First-principles data

## monoclinic BeZnTeS [Cm]
PET-MAD-S 1.6 (machine-learned potential) results
shear modulus (VRH average): 37.72 GPa
E<sub>VRH</sub>: 94.46 GPa
ω<sub>max</sub>(Γ) of the simulation cell: 518.9 cm^-1
energy relative to the composition-weighted average of BeZnTe<sub>2</sub> and BeZnS<sub>2</sub> in their R3m forms: 69.60 meV per atom
Poisson's ratio ν<sub>H</sub> in the Hill approximation: 0.252
polycrystalline P-wave velocity: 4.955 km/s

## M-YNbO<sub>4</sub>
DFT-r2SCAN results
shear modulus (VRH average): 65.04 GPa
E<sub>VRH</sub>: 170.8 GPa
Poisson's ratio ν<sub>H</sub> in the Hill approximation: 0.313
polycrystalline P-wave velocity: 6.577 km/s
polycrystalline shear wave velocity: 3.431 km/s
elastic-constant Debye temperature T<sub>D</sub>: 494.9 K

## Au2Ba8P2S2SeTe [No. 6]
PET-OMAD-S (machine-learned potential) results
shear modulus (VRH average): 18.21 GPa
E<sub>VRH</sub>: 46.45 GPa
ω<sub>max</sub>(Γ) of the simulation cell: 215.4 cm^-1
energy relative to the composition-weighted average of Ba<sub>4</sub>AuPSeS and Ba<sub>4</sub>AuPTeS in their Pm forms: -8.662 meV per atom
Poisson's ratio ν<sub>H</sub> in the Hill approximation: 0.276
polycrystalline P-wave velocity: 3.304 km/s

## MoW3S6 [Pm]
SevenNet-l3i5 (machine-learned potential) results
shear modulus (VRH average): 40.41 GPa
E<sub>VRH</sub>: 106.4 GPa
ω<sub>max</sub>(Γ) of the simulation cell: 399.4 cm^-1
energy relative to the composition-weighted average of Mo<sub>2</sub>S<sub>3</sub> and W<sub>2</sub>S<sub>3</sub> in their P21/m forms: 3.505 meV per atom
Poisson's ratio ν<sub>H</sub> in the Hill approximation: 0.316
polycrystalline P-wave velocity: 4.224 km/s

## cubic Ba<sub>2</sub>ZrSnO<sub>6</sub> [Fm-3m]
DFT-r2SCAN results
remark: doubtful: two programs disagree under PBEsol
shear modulus (VRH average): 99.63 GPa
E<sub>VRH</sub>: 248.1 GPa
Poisson's ratio ν<sub>H</sub> in the Hill approximation: 0.245
polycrystalline P-wave velocity: 6.661 km/s
polycrystalline shear wave velocity: 3.869 km/s
elastic-constant Debye temperature T<sub>D</sub>: 524.3 K

## monoclinic In<sub>6</sub>PAs<sub>5</sub> [Cm]
SevenNet-0 (machine-learned potential) results
shear modulus (VRH average): 18.05 GPa
E<sub>VRH</sub>: 47.56 GPa
ω<sub>max</sub>(Γ) of the simulation cell: 280.4 cm^-1
Poisson's ratio ν<sub>H</sub> in the Hill approximation: 0.317
empirical-model Hv: 2.726 GPa
polycrystalline P-wave velocity: 3.593 km/s

## trigonal Co<sub>2</sub>Ga<sub>2</sub>Sn [P-3m1]
MACE-MPA-0 (machine-learned potential) results
shear modulus (VRH average): 54.49 GPa
E<sub>VRH</sub>: 141.1 GPa
elastic tensor component C<sub>11</sub>: 185.6 GPa
elastic tensor component C<sub>12</sub>: 74.32 GPa
elastic tensor component C<sub>13</sub>: 68.37 GPa
elastic tensor component C<sub>33</sub>: 243.6 GPa

## cubic La<sub>4</sub>Si<sub>3</sub> [I-43d]
DFT-HSE06 results
shear modulus (VRH average): 33.37 GPa
E<sub>VRH</sub>: 82.68 GPa
elastic tensor component C<sub>11</sub>: 108.3 GPa
elastic tensor component C<sub>12</sub>: 24.96 GPa
elastic tensor component C<sub>44</sub>: 28.74 GPa
Poisson's ratio ν<sub>H</sub> in the Hill approximation: 0.239

## rhombohedral GaAl<sub>3</sub>As<sub>3</sub>Bi [R3m]
DFT-PBEsol results
shear modulus (VRH average): 34.09 GPa
E<sub>VRH</sub>: 86.45 GPa
elastic tensor component C<sub>11</sub>: 113.8 GPa
elastic tensor component C<sub>12</sub>: 39.46 GPa
elastic tensor component C<sub>13</sub>: 33.38 GPa
elastic tensor component C<sub>33</sub>: 119.4 GPa

## orthorhombic Ti<sub>3</sub>MoC<sub>3</sub> [Cmcm]
PET-OMAD-S (machine-learned potential) results
shear modulus (VRH average): 158.4 GPa
E<sub>VRH</sub>: 387.0 GPa
Poisson's ratio ν<sub>H</sub> in the Hill approximation: 0.221
polycrystalline P-wave velocity: 8.630 km/s
polycrystalline shear wave velocity: 5.164 km/s
elastic-constant Debye temperature T<sub>D</sub>: 764.9 K

## tetragonal NaAgInGaTe<sub>4</sub> [I-4]
DFT-PBEsol results
shear modulus (VRH average): 9.06 GPa
E<sub>VRH</sub>: 25.06 GPa
ω<sub>max</sub>(Γ) of the simulation cell: 214.8 cm^-1
energy relative to the composition-weighted average of NaAgIn<sub>2</sub>Te<sub>4</sub> and NaAgGa<sub>2</sub>Te<sub>4</sub> in their I-42m forms: -1.823 meV per atom
Poisson's ratio ν<sub>H</sub> in the Hill approximation: 0.383
polycrystalline P-wave velocity: 3.036 km/s

## trigonal Sc<sub>3</sub>Ru<sub>2</sub>Ir [P-3m1]
PET-OMat-S (machine-learned potential) results
shear modulus (VRH average): 59.42 GPa
E<sub>VRH</sub>: 157.4 GPa
elastic tensor component C<sub>11</sub>: 224.8 GPa
elastic tensor component C<sub>12</sub>: 107.0 GPa
elastic tensor component C<sub>13</sub>: 116.7 GPa
elastic tensor component C<sub>33</sub>: 215.5 GPa

## Zn2SeTe [Cm]
Stillinger-Weber (force field) results
shear modulus (VRH average): 31.48 GPa
E<sub>VRH</sub>: 82.75 GPa
Poisson's ratio ν<sub>H</sub> in the Hill approximation: 0.314
polycrystalline P-wave velocity: 4.609 km/s
polycrystalline shear wave velocity: 2.399 km/s
elastic-constant Debye temperature T<sub>D</sub>: 271.2 K

## V3NiPt [Cmcm]
PET-OMat-S (machine-learned potential) results
shear modulus (VRH average): 48.44 GPa
E<sub>VRH</sub>: 134.8 GPa
ω<sub>max</sub>(Γ) of the simulation cell: 309.5 cm^-1
Poisson's ratio ν<sub>H</sub> in the Hill approximation: 0.392
polycrystalline P-wave velocity: 5.153 km/s
polycrystalline shear wave velocity: 2.176 km/s

## orthorhombic Ba<sub>2</sub>STe [Pmmn]
DFT-PBEsol results
shear modulus (VRH average): 21.14 GPa
E<sub>VRH</sub>: 53.44 GPa
Poisson's ratio ν<sub>H</sub> in the Hill approximation: 0.264
polycrystalline P-wave velocity: 3.662 km/s
polycrystalline shear wave velocity: 2.074 km/s
elastic-constant Debye temperature T<sub>D</sub>: 206.7 K

## monoclinic Mg<sub>6</sub>STe<sub>3</sub>Se<sub>2</sub> [C2/m]
PET-OMat-S (machine-learned potential) results
shear modulus (VRH average): 33.77 GPa
E<sub>VRH</sub>: 83.30 GPa
ω<sub>max</sub>(Γ) of the simulation cell: 304.7 cm^-1
energy relative to the composition-weighted average of Mg<sub>6</sub>SSe<sub>5</sub> and Mg<sub>6</sub>STe<sub>5</sub> in their C2/m forms: 17.68 meV per atom
Poisson's ratio ν<sub>H</sub> in the Hill approximation: 0.233
polycrystalline P-wave velocity: 4.772 km/s

## cubic CaPtGe [P2<sub>1</sub>3]
PET-OMat-S (machine-learned potential) results
shear modulus (VRH average): 10.12 GPa
E<sub>VRH</sub>: 28.93 GPa
elastic tensor component C<sub>11</sub>: 73.41 GPa
elastic tensor component C<sub>12</sub>: 65.64 GPa
elastic tensor component C<sub>44</sub>: 18.78 GPa
Poisson's ratio ν<sub>H</sub> in the Hill approximation: 0.429

## monoclinic Cu<sub>4</sub>TiGeSe<sub>6</sub> [Cm]
SevenNet-0 (machine-learned potential) results
shear modulus (VRH average): 12.70 GPa
E<sub>VRH</sub>: 35.41 GPa
ω<sub>max</sub>(Γ) of the simulation cell: 328.2 cm^-1
Poisson's ratio ν<sub>H</sub> in the Hill approximation: 0.394
polycrystalline P-wave velocity: 3.713 km/s
polycrystalline shear wave velocity: 1.552 km/s

## rhombohedral Ag<sub>2</sub>RuBr<sub>6</sub> [R-3]
rVV10 results
shear modulus (VRH average): 10.26 GPa
E<sub>VRH</sub>: 27.26 GPa
elastic tensor component C<sub>11</sub>: 50.82 GPa
elastic tensor component C<sub>12</sub>: 28.49 GPa
elastic tensor component C<sub>13</sub>: 15.67 GPa
elastic tensor component C<sub>33</sub>: 31.06 GPa

## cubic ZrCoBi [F-43m]
DFT-r2SCAN results
shear modulus (VRH average): 69.95 GPa
E<sub>VRH</sub>: 178.0 GPa
elastic tensor component C<sub>11</sub>: 259.4 GPa
elastic tensor component C<sub>12</sub>: 66.01 GPa
elastic tensor component C<sub>44</sub>: 56.19 GPa
Poisson's ratio ν<sub>H</sub> in the Hill approximation: 0.273
experiment: Poisson's ratio 0.278 (polycrystal, 295 K, ultrasonic speeds of sound)

## monoclinic Cd<sub>4</sub>SeTe<sub>2</sub>S [Pm]
DFT (LDA) results
shear modulus (VRH average): 14.90 GPa
E<sub>VRH</sub>: 40.71 GPa
ω<sub>max</sub>(Γ) of the simulation cell: 261.2 cm^-1
Poisson's ratio ν<sub>H</sub> in the Hill approximation: 0.366
polycrystalline P-wave velocity: 3.512 km/s
polycrystalline shear wave velocity: 1.614 km/s

## rhombohedral LaAgAl<sub>4</sub>Ge<sub>2</sub> [R-3m]
PET-OMat-S (machine-learned potential) results
shear modulus (VRH average): 27.69 GPa
E<sub>VRH</sub>: 73.59 GPa
elastic tensor component C<sub>11</sub>: 117.2 GPa
elastic tensor component C<sub>12</sub>: 49.78 GPa
elastic tensor component C<sub>13</sub>: 50.03 GPa
elastic tensor component C<sub>33</sub>: 110.4 GPa

## triclinic PtTeSe<sub>4</sub> [P-1]
rVV10 results
shear modulus (VRH average): 14.09 GPa
E<sub>VRH</sub>: 37.56 GPa
Poisson's ratio ν<sub>H</sub> in the Hill approximation: 0.333

## tetragonal Au<sub>4</sub>Cu<sub>3</sub> [I4/mmm]
EAM (force field) results
remark: doubtful: it relaxed to a cell whose proportions differ from the given one's by over 8%
shear modulus (VRH average): 35.47 GPa
E<sub>VRH</sub>: 100.2 GPa
elastic tensor component C<sub>11</sub>: 233.4 GPa
elastic tensor component C<sub>12</sub>: 145.7 GPa
elastic tensor component C<sub>13</sub>: 184.0 GPa
elastic tensor component C<sub>33</sub>: 214.4 GPa

## orthorhombic Ag<sub>2</sub>HgSnS<sub>2</sub>Se<sub>2</sub> [Fmm2]
DFT (LDA) results
shear modulus (VRH average): 15.45 GPa
E<sub>VRH</sub>: 42.82 GPa
Poisson's ratio ν<sub>H</sub> in the Hill approximation: 0.386

## tetragonal Rh<sub>6</sub>CuNiAl<sub>4</sub> [I4/mmm]
SevenNet-0 (machine-learned potential) results
shear modulus (VRH average): 46.07 GPa
E<sub>VRH</sub>: 128.2 GPa
ω<sub>max</sub>(Γ) of the simulation cell: 316.9 cm^-1
energy relative to the composition-weighted average of Rh<sub>3</sub>CuAl<sub>2</sub> and Rh<sub>3</sub>NiAl<sub>2</sub> in their P4/mmm forms: 5.729 meV per atom
Poisson's ratio ν<sub>H</sub> in the Hill approximation: 0.392
polycrystalline P-wave velocity: 5.465 km/s

## tetragonal Sc<sub>2</sub>NiAl [P4/mmm]
SevenNet-0 (machine-learned potential) results
shear modulus (VRH average): 22.56 GPa
E<sub>VRH</sub>: 61.21 GPa
elastic tensor component C<sub>11</sub>: 102.8 GPa
elastic tensor component C<sub>12</sub>: 70.54 GPa
elastic tensor component C<sub>13</sub>: 62.10 GPa
elastic tensor component C<sub>33</sub>: 70.48 GPa

## Ba2CaPbSe4 [P2/m]
DFT-r2SCAN results
shear modulus (VRH average): 25.39 GPa
E<sub>VRH</sub>: 64.00 GPa
Poisson's ratio ν<sub>H</sub> in the Hill approximation: 0.260
polycrystalline P-wave velocity: 3.805 km/s
polycrystalline shear wave velocity: 2.166 km/s
elastic-constant Debye temperature T<sub>D</sub>: 225.5 K

## BaMg2AgSi [I4mm]
PET-OMat-S (machine-learned potential) results
shear modulus (VRH average): 21.86 GPa
E<sub>VRH</sub>: 55.42 GPa
elastic tensor component C<sub>11</sub>: 73.27 GPa
elastic tensor component C<sub>12</sub>: 17.52 GPa
elastic tensor component C<sub>13</sub>: 29.63 GPa
elastic tensor component C<sub>33</sub>: 57.58 GPa

## tetragonal HfTiSi [P4/nmm]
PET-OMat-S (machine-learned potential) results
shear modulus (VRH average): 56.86 GPa
E<sub>VRH</sub>: 149.3 GPa
elastic tensor component C<sub>11</sub>: 164.9 GPa
elastic tensor component C<sub>12</sub>: 127.8 GPa
elastic tensor component C<sub>13</sub>: 90.06 GPa
elastic tensor component C<sub>33</sub>: 260.0 GPa

## monoclinic InSe [C2/m]
PET-MAD-S 1.6+D3(BJ) (machine-learned potential) results
shear modulus (VRH average): 14.44 GPa
E<sub>VRH</sub>: 36.99 GPa
Poisson's ratio ν<sub>H</sub> in the Hill approximation: 0.281

## Y8Ge5Sn [I-4]
PET-OMat-S (machine-learned potential) results
shear modulus (VRH average): 37.34 GPa
E<sub>VRH</sub>: 93.52 GPa
elastic tensor component C<sub>11</sub>: 132.5 GPa
elastic tensor component C<sub>12</sub>: 25.58 GPa
elastic tensor component C<sub>13</sub>: 28.05 GPa
elastic tensor component C<sub>33</sub>: 138.5 GPa